In₂AlAs₂Sb (112̄0) [P3m1], thickness t = 4.3 Å / HSE06 / ionization potential 5.53 eV
InGaNAs (112̄0) [R3m], thickness t = 5.6 Å / PBE+D3 / ionization potential 4.62 eV
PbSn₄Te₅ (110) [I4/mmm], thickness t = 6.4 Å / PBEsol / ionization potential 4.14 eV
SnSi₅ (010) [Imm2], 5.9 Å slab, dangling bonds saturated with H / r2SCAN / ionization potential 4.46 eV
SrFe₂As₂ (101) [I4/mmm], thickness t = 3.7 Å / PBEsol / ionization potential 4.54 eV
GeSi₄C (010) [Cm], thickness t = 3.6 Å / LDA / ionization potential 5.21 eV
ThTe2I2 [C2/m], sheet, 1 layer / LDA / ionization potential 5.68 eV
Mg₂SnBr₆, 2D sheet / PBE / ionization potential 6.43 eV
GeS (112̄0) [R3m], thickness t = 15.0 Å / PBE / ionization potential 5.09 eV [measured: GeS (orthorhombic (GeS-type, Pnma)): ionisation energy 5.7 eV (photoemission)]
MgHf₂O₅ (010) [Cmcm], thickness t = 10.4 Å / PBE / ionization potential 7.10 eV
HfO2 [P42/nmc], (100) surface, 3.6 Å film / r2SCAN / ionization potential 6.47 eV
HfZrO4 [Pmmn], (100) surface, 3.6 Å film / PBE / ionization potential 6.36 eV
InAlN₂ (110) [I4̄2d], thickness t = 10.0 Å / PBE0@PBE / ionization potential 6.54 eV
LaSO (110) [Cmce], thickness t = 5.4 Å / HSE06@PBE / ionization potential 4.60 eV
GeC [P-6m2], sheet, 2 layers / rSCAN (remark: doubtful) / ionization potential 4.79 eV
RbF, (001)-oriented slab, ca. 11 Å thick, outermost rubidium exchanged for potassium / HSE06 / ionization potential 7.63 eV